First-principles data

According to PBEsol, ScS (space group P63/mmc) has an elastic Debye temperature of 548.9 K.
According to LDA, fcc Ir (space group Fm-3m) has an elastic Debye temperature of 455.7 K. In the lab, it shows a Debye temperature of 420 K (calorimetric, limit T to 0 K).
According to MACE-MPA-0 (machine-learned potential), MgPb3S4 (space group Pm-3m) has an elastic Debye temperature of 226.8 K.
According to r2SCAN, NiRhAl2 (space group P4/mmm) has an elastic Debye temperature of 509.2 K.
According to PBEsol, IrPtAl2 (space group P4/mmm) has an elastic Debye temperature of 366.3 K.
According to r2SCAN, α-Sc has an elastic Debye temperature of 346.9 K. In experiments on it, the Debye temperature is 360 K (compiled low-temperature limit).
According to WC, SrSi2 (space group P-3m1) has an elastic Debye temperature of 369.4 K. Measurements on SrSi2 (P4332) find a Debye temperature of 380 K (polycrystal, from elastic constants, quoted from Hashimoto et al.).
At the PBEsol level, ScInN2 (space group R-3m) shows an elastic Debye temperature of 593.8 K.
According to r2SCAN, TaMo2 (space group I4/mmm) has an elastic Debye temperature of 396.0 K.
At the r2SCAN level, AlB2-type TaB2 (space group P6/mmm) shows an elastic Debye temperature of 650.0 K. When it is measured, the Debye temperature is 452 K (calorimetric, low temperature, acoustic modes only convention, low-temperature heat capacity).
According to PBEsol, TiAgAl2 (space group P4/mmm) has an elastic Debye temperature of 401.0 K.
At the PET-OMAD-S (machine-learned potential) level, MgTe (space group Cmc21) shows an elastic Debye temperature of 181.1 K.
According to AM05, K4HI3 (space group Pm-3m) has an elastic Debye temperature of 143.4 K.
According to PBEsol, TiAgPt2 (space group P-6m2) has an elastic Debye temperature of 258.8 K.
At the LDA level, Ba3PbSe4 (space group Pm-3m) shows an elastic Debye temperature of 207.1 K.
According to r2SCAN, TiWIrAl (space group F-43m) has an elastic Debye temperature of 350.0 K.
At the PBEsol level, CsCl-type CuSc shows an elastic Debye temperature of 369.7 K.
At the PBE level, YGaN2 (space group P-4m2) shows an elastic Debye temperature of 355.8 K.
According to PBEsol, chalcopyrite LiGaTe2 has an elastic Debye temperature of 175.6 K.
At the LDA level, Al2NP (space group R-3m) shows an elastic Debye temperature of 596.2 K.
At the PBEsol level, WCu (space group P4/nmm) shows an elastic Debye temperature of 303.2 K.
At the r2SCAN level, delta′-NbN (space group P63/mmc) shows an elastic Debye temperature of 756.4 K. In experiments on NbN (hexagonal epsilon-NbN, P63/mmc), the Debye temperature is 738 K (ceramic, 300 K, from elastic constants, ultrasonic interferometry).
According to PBEsol, GaBAs2 (space group P-4m2) (under biaxial strain of -2.4% in the (001) plane) has an elastic Debye temperature of 450.3 K.
At the PBEsol level, InAl2N3 (space group P3m1) shows an elastic Debye temperature of 607.1 K.